Compound; Space group; Case; Method; Remark; Result; measured
O2 Si1; I41/amd; -; SevenNet-0 (machine-learned potential); -; volume 8.7 Å³/atom; O2 Si1 (P3221): volume 12.56 Å³/atom (diffraction)
TiTaNbCo9; Amm2; +2% uniaxial strain along [100]; GGA-PBE; doubtful: the cells may be in different spin or electronic states, so their differences needn't come from the stated change; volume 12.0 Å³/atom; -
Mo1 S8 V1 W2; Pmm2; +1% strain applied along the [001] axis; PBE+D3(BJ); -; "density of states within about 0.4 eV of the Fermi level 0.242 states/eV per atom; energy relative to the unstrained cell 1.026 meV/atom; uniaxial stress, positive in tension 2.142 GPa"; -
Ge1 Se1 Sn1 Te1; Pmc21; -; r2SCAN+rVV10; -; formation energy -0.24 eV/atom; -
Al2 Cu3 O6 Sc1; C2/m; -; HSE03; -; calculated smallest direct gap 3.359 eV; -
Cd1 Mg2 Te5 Zn2; Imm2; -; r2SCAN+D3(BJ)-ATM; -; volume 31.5 Å³/atom; -
Ba2 La1 O6 Ta1; R-3; +3% equibiaxial strain in (0001); HSE06@PBE; -; calculated band gap 5.00 eV; -
Co1 Fe2 Pt1; Cmcm; -; EAM (force field); -; "shear modulus (Hill average) 82.94 GPa; Young's modulus (Hill average) 223.2 GPa; Poisson's ratio (Hill average) 0.346; longitudinal speed of sound in a polycrystal 5.184 km/s; transverse speed of sound in a polycrystal 2.518 km/s; elastic Debye temperature 372.1 K"; -
1T-SnSe2; -; +1.5% strain applied along the [1-100] axis; PBE+D3(BJ); without LO-TO splitting; highest zone-center phonon 238 cm-1; -
BaCdOSe; Pm; -; HSE; -; calculated smallest direct gap 1.203 eV; -
Rb2AgCrF6; Fm-3m; -; r²SCAN; -; magnetic moment 0.30 μB/atom; -
ordered CdSe0.5Te0.5; R3m; -; PBE+D3(BJ); -; volume 31.2 Å³/atom; -